Calculated properties

strontium yttrium tantalate (space group Amm2) by PBEsol → atomic volume 15 Å3/atom [experiment: Sr2YTaO6 (P21/c): volume 14.04 Å³/atom (293 K, diffraction)]
Ce2GaSb4As (space group I4mm) by PBEsol → atomic volume 24 Å3/atom
PbHgSe2 (space group P4/mmm), pressure: 1.5 GPa by LAK → atomic volume 28 Å3/atom
ordered SrZr0.5Ti0.5O3 (space group P4/mcc), biaxially strained by +3% in the (001) plane by PET-OMAD-S (machine-learned potential) → atomic volume 13 Å3/atom
ordered GaAs0.6Sb0.4 (space group R3m) by PET-OMat-S (machine-learned potential) → atomic volume 26 Å3/atom
SrCuOS (space group Pmmm) by MACE-MPA-0 (machine-learned potential) → atomic volume 19 Å3/atom
TiSSe (space group P63mc) by rev-vdW-DF2 → atomic volume 21 Å3/atom
rutile palladium(IV) oxide by PBE → atomic volume 11 Å3/atom